Computed values

| compound | space group | case | method | result | measured |
|---|---|---|---|---|---|
| bismuth disulfide (BiS2) | C2/m | pressurized to 2 GPa | DFT-PBEsol | calculated Eg (direct) 1.138 eV | - |
| selenium dioxide (SeO2) | Pmc21 | pressurized to 4 GPa | HSE06+D3 | calculated Eg (direct) 5.555 eV | - |
| K2AuCuSe2 | C2/m | - | DFT-HSE06 | calculated Eg (direct) 2.424 eV | - |
| AuGaSnSe4 | I-4 | - | HSE03 | calculated Eg (direct) 1.180 eV | - |
| Ga2Al2NP3 | Cm | +2% isotropic strain within the (100) plane | WC | calculated Eg (direct) 0.465 eV | - |
| C8H5FN2O6 | P-1 | - | v2-sregTM | calculated Eg (direct) 2.733 eV | - |
| Bi2Sb2Se3Te3 | P2/m | - | HSE06+D3(BJ) | calculated Eg (direct) 0.277 eV | - |
| CsPdC2N2Br | I4/mmm | at 8 GPa | DFT-HSE06 | calculated Eg (direct) 1.970 eV | - |
| bcc Ar | Im-3m | at 4 GPa | HSE06+D3 | calculated Eg (direct) 10.83 eV | Ar (solid, Fm-3m) at ambient pressure: band gap = 14.17 eV (exciton absorption spectrum) |
| Pb2AgCuS2F2 | P-4m2 | - | DFT-r2SCAN | calculated Eg (direct) 1.846 eV | - |
| BaPbAl4S8 | P422 | - | DFT (LDA) | calculated Eg (direct) 2.951 eV | - |
| Li3BiO4 | I-43m | fixed Li3NbO4 cell | DD-RSH-CAM | calculated Eg (direct) 4.555 eV; median optical transition energy 11.14 eV | - |
| C6H8N2O2 | P21/c | +2.4% equibiaxial strain in (001), other strain components zero | RS-DDH | calculated Eg (direct) 4.659 eV | - |
| Sr3MoO6 | C2/m | pressurized to 20 GPa | evGW@r2SCAN | calculated Eg (direct) 5.040 eV; median optical transition energy 10.84 eV | - |
| ZrSi4C5 | P3m1 | - | GW (G0W0 from r2SCAN) | calculated Eg (direct) 1.564 eV | - |
| ruthenium tetroxide (RuO4) | C2/c | +1.5% strain applied along the [100] axis | HSE06+D3(BJ) | calculated Eg (direct) 3.577 eV; median optical transition energy 6.334 eV | - |
| molybdenum(VI) oxide (MoO3) | Cmcm | -0.5% strain applied along the [010] axis | LAK | calculated Eg (direct) 1.387 eV | MoO3 (orthorhombic alpha-MoO3, Pnma): smallest direct gap = 3.2 eV (nanostructure, diffuse reflectance spectroscopy) |
| Zn2Sn2P3Sb | C2 | - | EV93 | calculated Eg (direct) 0.735 eV | - |
| Cs2ScCl5 | P4/mmm | - | HSE12s | calculated Eg (direct) 5.440 eV | - |
| ordered Al0.5Ga0.5N | P3m1 | -1.2% strain applied along the [0001] axis | GW (G0W0 from PBE) | calculated Eg (direct) 4.412 eV | - |
| C5H10N2O5 | C2/c | pressurized to 0.5 GPa | GW (G0W0 from PBEsol) | calculated Eg (direct) 7.932 eV | - |
| C10H6Se2 | P-1 | at 1.5 GPa | rVV10 | calculated Eg (direct) 1.997 eV | - |
| BaMg2GaO4F | I4/mcm | - | DFT-HSE06 | calculated Eg (direct) 5.242 eV | - |
| CdGeI4 | C2/m | - | DFT-HSE06 | calculated Eg (direct) 2.872 eV | - |